First-principles data

With HISS, we obtain for CsInBr₃ in R3̄ a calculated electronic band gap of 1.39 eV. With M08-HX, we obtain for ordered CdSe₀.₅S₀.₅ in P3m1 a calculated electronic band gap of 3.91 eV. Calculations on the (101̄0) surface plane of Sr₃PdSn₃Bi₂ in P6̄2m (21.2 Å thin film) with WC yield a calculated electronic band gap of 0.00 eV. With r2SCAN+rVV10, we obtain for the (0001) surface plane of Co₃PtNi₃ in P6₃/m (6.1 Å thin film) a calculated electronic band gap of 0.00 eV. With r2SCAN+rVV10+SOC, we obtain for the (10-11) surface of CaSnO3 in R-3 (9.1 Å film) a calculated electronic band gap of 2.78 eV. When bulk CaSnO3 (R-3) is measured, the band gap is 4.4 eV (powder, optical absorption). With HISS, we obtain for the (100) surface of Ga5NAs4 in Imm2 (5.8 Å film) a calculated electronic band gap of 1.39 eV. With HSE12s, we obtain for the (001) surface of Hf2Mo2C3 in C2/m (15.6 Å film) a calculated electronic band gap of 0.00 eV. With r2SCAN+D3(BJ), we obtain for Ta2AgF12 in P-1 a calculated electronic band gap of 0.00 eV. Calculations on the (110) surface plane of tetrataenite (FeNi) (7.0 Å thin film) with DFT-r2SCAN yield a calculated electronic band gap of 0.00 eV. With HSEsol, we obtain for the (010) surface of K2CdSbH in P21/m (4.8 Å film) a calculated electronic band gap of 2.06 eV. With HISS+SOC, we obtain for the (10-10) surface of ZnPbF6 in R-3 (7.6 Å film) a calculated electronic band gap of 3.35 eV. Calculations on the (100) surface plane of W₃Si₄ in I4/mmm (7.9 Å thin film) with r2SCAN+SOC yield a calculated electronic band gap of 0.00 eV. With DFT-HSE06, we obtain for the (10-10) surface of MgPb2Se3 in P-3m1 (10.8 Å film) a calculated electronic band gap of 1.18 eV. Calculations on the (110) surface of Heusler ScPd2Al in Fm-3m (4.5 Å film) with DFT-HSE06 yield a calculated electronic band gap of 0.00 eV. With HISS+SOC, we obtain for the (112̄0) surface plane of LaIrNi₂ in R3m (4.2 Å thin film) a calculated electronic band gap of 0.00 eV. Calculations on W3Au in Pm-3n with DFT-HSE06 yield a calculated electronic band gap of 0.00 eV.